First-principles data

1. zinc-blende cadmium(II) telluride, +2% (111) biaxial strain: PET-MAD-S 1.6+D3(BJ) (machine-learned potential) softest optical mode frequency at q = 0 (negative if unstable) 133.4 1/cm
2. WMoTe4 [P21/m]: GGA-PBEsol (remark: doubtful: it includes the strain energy of another functional's geometry) ΔEf -0.12 eV atom⁻¹
3. hexagonal YCo4Ni [#187]: SevenNet-0 (machine-learned potential) ΔEf -0.17 eV atom⁻¹
4. SbBN2 [P-3m1], on the lattice of AlBN2: LDA calculated minimum vertical band gap 0.897 eV
5. LiBiTeO6 [Imma], +1% biaxial strain in the (001) plane: GGA-PBEsol (remark: doubtful: the gap is so narrow that the bands may be inverted) effective mass of electrons 0.39 m_0
6. trigonal SiGe [#156], pressurized to 2 GPa: GGA-PBE (remark: without LO-TO splitting) maximum zone-center phonon frequency (no LO-TO splitting) 478 1/cm; vs expt.: Si0.5Ge0.5 (diamond-type random alloy, Fd-3m): highest zone-centre phonon 490 cm⁻¹ (film, 300 K, Raman scattering)
7. cubic disilver oxide: r²SCAN softest optical mode frequency at q = 0 (negative if unstable) 44.97 1/cm
8. tetragonal CsLiAu2Cl6 [#119], pressurized to 1.5 GPa: GGA-PBEsol lattice parameter a 7.076 Å, c 10.35 Å, mass per unit volume 4.783 g/cc, average distance from each atom to its closest neighbor 2.577 Å
9. Mg2FeO6, isolated sheet: vdW-DF-cx (remark: doubtful: the run may have ended in a false, metastable or unconverged electronic or spin state) DOS near EF (about ±0.2 eV) 1.444 states/eV per atom, spin polarisation near the Fermi level 3.54 %, maximum spin magnetic moment on a single atom 2.226 μ_B
10. trigonal CSi3 [#156]: GFN1-xTB (tight binding) isotropic shear modulus μ (Hill approximation) 62.67 GPa, VRH Young's modulus 159.1 GPa, elastic stiffness coefficient c11 190.0 GPa, elastic stiffness coefficient c12 60.35 GPa, elastic stiffness coefficient c13 68.01 GPa, elastic stiffness coefficient c33 281.0 GPa
11. beta-trisilicon tetranitride [#176], initial structure: P63: GGA-PBEsol calculated bandgap energy 4.11 eV; vs expt.: Si3N4 (amorphous): band gap 5.0 eV (298 K)
12. orthorhombic Lu3CrPbO8 [#63]: PBE+U ΔEf -3.05 eV atom⁻¹
13. tetragonal MnFeCo3Ni3 [#99]: GGA-PBE DOS near EF (about ±0.2 eV) 1.181 states/eV per atom, spin polarisation near the Fermi level -0.99 %, maximum spin magnetic moment on a single atom 2.653 μ_B
14. hexagonal PbMgS2 [#187], lattice fixed to that of PbCdS2: rev-vdW-DF2 DOS near EF (about ±0.2 eV) 0.267 states/eV per atom
15. orthorhombic FePtNi2 [#51], uniaxial [100] strain of -2.4%: PET-OMat-S (machine-learned potential) energy difference ΔE with respect to the unstrained lattice 6.414 meV/atom, axial stress under uniaxial loading (tensile positive) -7.147 GPa
16. hexagonal molybdenum dinitride [#194]: GGA-PBEsol average volume per atom 9.3 Å³/atom